DFT results

Crystal; Symmetry; System; experiment; Theory; Remark; Result
CaCdO2; R-3m; -; Cd0.5Ca0.5O (alloy, Fm-3m): optical gap 2.83 eV; r2SCAN; -; calculated Eg 2.40 eV
Co2Ge2Si; P-3m1; -; -; HSE06; -; frequency of the lowest Γ-point optical mode (negative values denote imaginary frequencies) 148.3 cm-1
Ta2CoAl3; R-3m; -; -; WC; -; frequency of the lowest Γ-point optical mode (negative values denote imaginary frequencies) 97.75 cm-1
LiNi2P2; Fmmm; -; -; PBEsol; -; "cell length a 5.260 Å; b-axis lattice constant 5.283 Å; unit-cell parameter c 9.089 Å; ρ_calc 4.899 g/cc; average nearest-neighbor distance ⟨dNN⟩ 2.318 Å; mean P–neighbor distance (5 nearest neighbors) 2.202 Å"
BSe; R-3m; biaxially strained by +1% in the (0001) plane; -; MACE-MPA-0+D3(BJ) (machine-learned potential); doubtful: it relaxed to a cell whose proportions differ from the given one's by over 8%; volume 18.4 Å3/atom
AlAs6Ga3In2; P1; -; -; SOGGA11; -; formation energy from the elements -0.28 eV/atom
GaIn5S8; I-4; +2% uniaxial strain parallel to [110]; -; r2SCAN; -; volume 23.6 Å3/atom
Mg3Se3TeZn; Pm; -; -; evGW0@r2SCAN; -; calculated Eg 3.60 eV
RbKLi2Se2; P4mm; +1.5% biaxial strain in the (110) plane; -; PBEsol; -; "strain-induced change in total energy 1.671 meV/atom; average in-plane stress (tensile positive) 0.755 GPa"
AuBa2LiO4; P4/mmm; -; -; HSE06; -; frequency of the lowest Γ-point optical mode (negative values denote imaginary frequencies) 32.89 cm-1
Ge4S7Te; R3m; -; -; PBEsol; -; frequency of the lowest Γ-point optical mode (negative values denote imaginary frequencies) 56.29 cm-1
CdZn2SSe2; Cm; -; -; r2SCAN+D3(BJ)-ATM; -; formation energy from the elements -0.85 eV/atom
AgAuCaSr; F-43m; -; -; MS0; -; volume 26.6 Å3/atom
Cd2Pd; P-3m1; -; -; r2SCAN; -; "density of states within about 0.2 eV of the Fermi energy 0.343 states/eV per atom; average vF 9.025 10⁵ m/s"
K2NaSbO4; I-4; -; -; PBEsol; -; "cell length a 6.136 Å; unit-cell parameter c 7.793 Å; ρ_calc 3.248 g/cc; average nearest-neighbor distance ⟨dNN⟩ 2.164 Å"
Ag2Se4W; I-42m; -; -; rev-vdW-DF2; -; calculated lowest direct band-gap energy E_dir 1.326 eV
Cd2SnSiP4; I-4; -2.4% biaxial strain in the (110) plane; -; mBEEF; -; calculated Eg 1.75 eV
BiIO6Rb2; Fm-3m; with the lattice vectors of K2BiIO6; -; HSE06; doubtful: two programs disagree under PBEsol; calculated lowest direct band-gap energy E_dir 3.326 eV
LaPtSbO6; P312; -; -; TASK; doubtful; hole effective mass (harmonic mean over directions) 2.278 m_0
CGaZr2; R3m; -; -; PBEsol; -; bulk elastic modulus 134 GPa
Cu2GeHgS2Te2; Fmm2; biaxially strained by -1.6% in the (010) plane; -; PBEsol; without LO-TO splitting; highest phonon wavenumber at q = 0 (without LO–TO splitting) 322 cm-1
TaZn3; P4/mmm; -; -; r2SCAN+SOC; -; density of states within about 0.2 eV of the Fermi energy 0.245 states/eV per atom
AsS3Zn; C2/m; -; -; HSE06+D3; -; calculated lowest direct band-gap energy E_dir 2.910 eV
Ba2FHI2; P-4m2; -; -; PET-MAD-S 1.6+D3(BJ) (machine-learned potential); -; frequency of the lowest Γ-point optical mode (negative values denote imaginary frequencies) 66.25 cm-1
SnS; Cmc21; -; "SnS (Pnma): electron mobility 8.3 cm²/(V s) (polycrystal, n-type, grain-boundary scattering present); SnS (orthorhombic, distorted NaCl, Pnma): hole mobility 90 cm²/(V s) (300 K)"; PBEsol on HSE06 bands with spin–orbit coupling; -; "isotropic average of the electron mobility at T = 300 K 163.8 cm²/Vs; hole mobility μh at 300 K (averaged over directions) 230.7 cm²/Vs"
PdPt6Ti; P4/mmm; biaxially strained by +2% in the (001) plane; -; LDA; -; density of states within about 0.2 eV of the Fermi energy 0.985 states/eV per atom
Y2IrCuC; P4/mmm; -; -; PET-OMat-S (machine-learned potential); -; volume 18.9 Å3/atom
AsGaTe2; R-3m; -; -; WC; -; "density of states within about 0.2 eV of the Fermi energy 0.186 states/eV per atom; average vF 5.345 10⁵ m/s"
Al2GaIn2N5; I-4m2; -; -; LDA; -; volume 12.3 Å3/atom
CaK2MgP2; P-4m2; -; -; PBEsol; -; bulk elastic modulus 30 GPa
AlAs3BiIn3; R3m; -; -; r2SCAN; -; formation energy from the elements -0.28 eV/atom
AlGa2In2Sb5; R3m; -; -; LDA; -; volume 30.3 Å3/atom